Crystal	Symmetry	System	Method	Result	measured
ZrTi2PdSi4	Pm	-	DFT-r2SCAN	smallest first-neighbour distance of titanium 2.567 Å; maximum distance from Ti to its first-shell neighbors 3.038 Å	-
V	Im-3m	under biaxial strain of -2% in the (111) plane	MACE-MPA-0 (machine-learned potential)	V/N 13.2 Å3/atom	unstrained V (Im-3m): volume = 13.85 Å³/atom (diffraction)
C4O2Te4	P21/c	-	HSE06+D3	V/N 24.1 Å3/atom	-
As2SO2	P1	P1 order with 67% unlike pairs	evGW@r²SCAN	calculated bandgap 5.24 eV	-
Nb2CoCu	I4/mmm	-1.5% uniaxial strain along [110]	DFT-r2SCAN	V/N 14.3 Å3/atom	-
CaIn2I4	C2/m	-	DFT-r2SCAN	calculated minimum direct energy gap 2.784 eV	-
Cs3RbIr2Cl2Br10	Pmm2	P = 4 GPa	DFT-r2SCAN	magnetization M 0.11 μB per atom	-
LuPdAl	Pnma	-	DFT-HSE06	formation enthalpy -1.01 eV atom⁻¹	-